Calculated properties

1. alpha-CdSO4(100) surface, 6.6 Å film: PBEsol CBM depth below vacuum 4.80 eV
2. KAgSb2S4(100) surface (space group C2), 13.6 Å film: PBEsol VBM depth below vacuum 4.73 eV
3. CaGaGeH(11-20) surface (space group P3m1), 4.2 Å film: optB86b-vdW (remark: doubtful: it includes the strain energy of another functional's geometry) specific surface energy 0.92 J/m²
4. CdF2, isolated sheet: PBE theoretical largest gap near EF 3.834 eV, theoretical ε(lowest unoccupied) − ε(highest occupied) 3.834 eV
5. ordered Mg0.5Cd0.5I2 (space group C2/m), isolated sheet, 4 layers: PBE0@PBE VBM depth below vacuum 7.26 eV
6. SnSi2Ge3 (space group P3m1), As replacing Ge (As_Ge) (next to 4 Si), 1 in 12: PBE electronic DOS in a window of about ±0.4 eV centered on the Fermi energy 0.160 states/eV per atom
7. Ti4CdAlC2 (space group P-6m2), neutral vacant Cd site (Va_Cd), 32-atom cell, from the pure elements: PBEsol formation enthalpy 1.84 eV
8. AlCu (space group R-3m): AM05 electronic DOS in a window of about ±0.2 eV centered on the Fermi energy 0.321 states/eV per atom, average vF 9.372 10⁵ m/s
9. wurtzite InAs(10-10) surface (space group P6_3mc), 7.5 Å film: HSE06 theoretical Eg 1.38 eV [measured: InAs (wurtzite, P63mc): band gap = 0.44 eV (nanostructure, 300 K, polarized photocurrent spectroscopy)]
10. ordered CdSe0.8Te0.2(100) surface (space group I-4m2), 8.9 Å film: PET-OMAD-S+D3(BJ) (machine-learned potential) specific surface energy 0.53 J/m²
11. ordered Si0.5Ge0.25Sn0.25(11-20) surface (space group P3m1), 6.2 Å film, hydrogen-capped: PBEsol VBM depth below vacuum 5.04 eV
12. InGaP2 (space group P3m1), (11-20) surface, 6.0 Å film: LDA VBM depth below vacuum 5.72 eV
13. CoAg(11-20) surface (space group R-3m), 8.1 Å film: PBE electronic DOS in a window of about ±0.2 eV centered on the Fermi energy 1.114 states/eV per atom, degree of spin polarisation around EF -66.45 %, maximum local spin moment 1.869 μ_B
14. rock-salt YSb(001) surface (space group Fm-3m), 15.3 Å film: revPBE electronic DOS in a window of about ±0.2 eV centered on the Fermi energy 0.139 states/eV per atom
15. CaF2-type CoSi2, neutral Co-on-Si antisite (Co_Si), 24-atom cell: LDA electronic DOS in a window of about ±0.4 eV centered on the Fermi energy 0.405 states/eV per atom
16. Ga2AlN3 (space group Pm): PW91 theoretical Eg 2.50 eV [measured: Ga2AlN3 (alloy, P63mc): band gap = 4.09 eV (film, photoluminescence peak)]
17. ordered CrAs0.5Sb0.5(100) surface (space group Pmn2_1), 3.6 Å film: LDA (remark: doubtful: it includes the strain energy of another functional's geometry) specific surface energy 1.00 J/m²
18. Sr2HfSnO6 (space group I4/m): SevenNet-0+D3(BJ) (machine-learned potential) volume 13.6 Å3/atom
19. HfPtSe4 (space group P-3m1): PBE+D3(BJ) (remark: doubtful: the average over energy may be far from the value at the Fermi level itself, and can even change the other way) electronic DOS in a window of about ±0.4 eV centered on the Fermi energy 0.150 states/eV per atom
20. L12 TaCo3 (space group Pm-3m), (111) surface, 4.1 Å film: LDA (VWN) electronic DOS in a window of about ±0.2 eV centered on the Fermi energy 1.889 states/eV per atom
21. BiSb3Te6 (space group Pm), isolated sheet, 2 layers: PBE+D3 VBM depth below vacuum 4.71 eV
22. α-Ge3N4, C replacing N (C_N) (site 3 of 4), 1 in 16: LDA theoretical ε(lowest unoccupied) − ε(highest occupied) 0.000 eV
23. In5GaSe6, isolated sheet: SevenNet-l3i5 (machine-learned potential) (remark: doubtful: the cell and its end members may not have kept one structure) mixing enthalpy ΔH_mix with respect to InSe and GaSe in the same 2D structure 7.688 meV/atom
24. ThSiO4 (space group I41/amd): MACE-MPA-0 (machine-learned potential) second-order elastic constant C44 57.00 GPa, ν_VRH 0.328, polycrystalline longitudinal elastic wave velocity vl 6.048 km/s, aggregate shear-wave velocity VS 3.061 km/s, Debye temperature ΘD from the average sound velocity 426.1 K
25. trigonal Te (space group P3121), (10-11) surface, 19.2 Å film: PBE (remark: doubtful: it includes the strain energy of another functional's geometry) specific surface energy 0.25 J/m²
26. Hf2ZrS6 (space group C2/m), isolated sheet, 2 layers: PBEsol CBM depth below vacuum 5.34 eV
27. Si6GeC2Sn3 (space group Cm): PBEsol formation enthalpy 0.33 eV atom⁻¹
28. Mn(110) surface (space group Fm-3m), 5.0 Å film: MEAM (force field) specific surface energy 1.48 J/m²
29. W2Mo2Se5Te3 (space group P3m1), Nb replacing Mo (Nb_Mo) (site 1 of 2), 1 in 6: PBE+D3(BJ) unit-cell parameter a 3.368 Å, c lattice constant 26.07 Å, average bond length at the dopant site (6 nearest neighbors) 2.652 Å, ΔV_atom/V_atom 0.273 %
30. niningerite (MgS), (001) face, 7.8 Å film: r²SCAN (remark: doubtful: it includes the strain energy of another functional's geometry) specific surface energy 0.50 J/m²
31. TaVC(11-20) surface (space group P3m1), 6.1 Å film: PW91 work function 3.63 eV
32. ordered Sc0.5In0.5N (space group R-3m), under -2% of biaxial strain in the (0001) plane ({111} on the underlying cubic axes): PBEsol theoretical largest gap near EF 1.621 eV, theoretical ε(lowest unoccupied) − ε(highest occupied) 1.621 eV